Q: What does HSE06+D3 give for C6H11AuCl2S3 in No. 19 (under uniaxial strain of +1% in the [001] direction)?
A: The calculated band gap is 4.64 eV.

Q: What does HSE06 hybrid DFT give for TiNb2Cd in No. 131?
A: The calculated band gap is 0.00 eV.

Q: What does HSE06 hybrid DFT give for LaFeAl4 in No. 51?
A: The calculated band gap is 0.00 eV.

Q: What does HSE06 hybrid DFT give for Cs2AuH5 in No. 107 ((001)-plane biaxial strain: -2%)?
A: The calculated band gap is 2.28 eV.

Q: What does DFT (PBEsol) give for TaNb6WC4 in P3m1 (at 4 GPa)?
A: The calculated band gap is 0.00 eV.

Q: What does DFT-LDA give for alpha-Li3N (+2.4% equibiaxial strain in (0001), other strain components zero)?
A: The calculated band gap is 1.13 eV.
In experiments on unstrained Li3N (hexagonal alpha-Li3N, P6/mmm), the band gap is 2.18 eV (single crystal, optical measurement).

Task: estimate the HISS+SOC result for Sc3Ni4Zn2 in C2/m.
Answer: calculated band gap 0.00 eV

Q: What does HSE12s give for InBN2 in No. 187 (in the GaBN2 lattice)?
A: The calculated band gap is 0.00 eV.

Q: What does HSE06 hybrid DFT give for NbAu2Zn in No. 225?
A: The calculated band gap is 0.00 eV.

Q: What does r2SCAN+D3(BJ) give for CsZnP in No. 187?
A: The calculated band gap is 1.12 eV.

Q: What does HSE06 hybrid DFT give for Ga4SnSb2Te in No. 42 (Fmm2 ordering)?
A: The calculated band gap is 0.34 eV.

Q: What does optB88-vdW give for A15 V3Au in No. 223 ((111)-plane biaxial strain: +0.75%)?
A: The calculated band gap is 0.00 eV.
In experiments on unstrained V3Au (A15, Pm-3n), the band gap is 0 eV (a metal, no gap).

Q: What does r2SCAN meta-GGA give for PdPt3Si4 in Cm?
A: The calculated band gap is 0.00 eV.

Q: What does mTASK give for MgZrIrAl in F-43m?
A: The calculated band gap is 1.59 eV.

Task: estimate the HSE06 hybrid DFT result for MoNi4 in I4/m.
Answer: calculated band gap 0.00 eV
In experiments on it, the band gap is 0 eV (metallic, no gap).

Q: What does rev-vdW-DF2 give for ZrTaNbMoS8 in No. 8?
A: The calculated band gap is 0.00 eV.

Q: What does r2SCAN meta-GGA give for SiGe7 in No. 115 (pressure: 3 GPa)?
A: The calculated band gap is 0.60 eV.

Q: What does DFT (PBEsol) give for Pt4Zr4CN in No. 12?
A: The calculated band gap is 0.00 eV.

Q: What does DFT-LDA give for SrNiCuAu in No. 6?
A: The calculated band gap is 0.00 eV.

Task: estimate the DFT (PBEsol) result for TiNi6Ga in No. 123 (strained +5.4% in shear between [100] and [001]).
Answer: calculated band gap 0.00 eV

Task: estimate the HSE06 hybrid DFT result for Ca2ZnAsSb in No. 36.
Answer: calculated band gap 1.02 eV

Task: estimate the HSE06 hybrid DFT result for Pb3MgS4 in No. 123.
Answer: calculated band gap 0.83 eV

Task: estimate the r2SCAN0 result for CaBNO5 in P3121.
Answer: calculated band gap 6.33 eV

Task: estimate the HSE06 hybrid DFT result for CsVAs2O7 in No. 5 ((010)-plane biaxial strain: +3%).
Answer: calculated band gap 3.31 eV

Task: estimate the LAK result for Ca3MgC4N8 in R-3m.
Answer: calculated band gap 3.88 eV

Task: estimate the HSE06 hybrid DFT result for Ti8Co7Ir in No. 139 (pressure: 16 GPa).
Answer: calculated band gap 0.00 eV

Q: What does evGW0@r2SCAN give for C5H6N2O5 in P-1 (at 4 GPa)?
A: The calculated band gap is 4.97 eV.

Q: What does HSE06 hybrid DFT give for CaSb2O6 in P4/mmm?
A: The calculated band gap is 1.46 eV.
Experiment gives CaSb2O6 (layered structure, P-31m) a band gap of 3.6 eV.

Task: estimate the DFT-LDA result for TaPt2Se3Te3 in P3m1.
Answer: calculated band gap 0.00 eV

Task: estimate the DFT (PBEsol) result for ScGe3O6H3 in R3m.
Answer: calculated band gap 1.76 eV

Task: estimate the r2SCAN meta-GGA result for YRh2B2C in No. 139 (pressure: 5 GPa).
Answer: calculated band gap 0.00 eV

Task: estimate the HSE06 hybrid DFT result for B5AlN4Sb2 in No. 146 (remark: doubtful).
Answer: calculated band gap 0.34 eV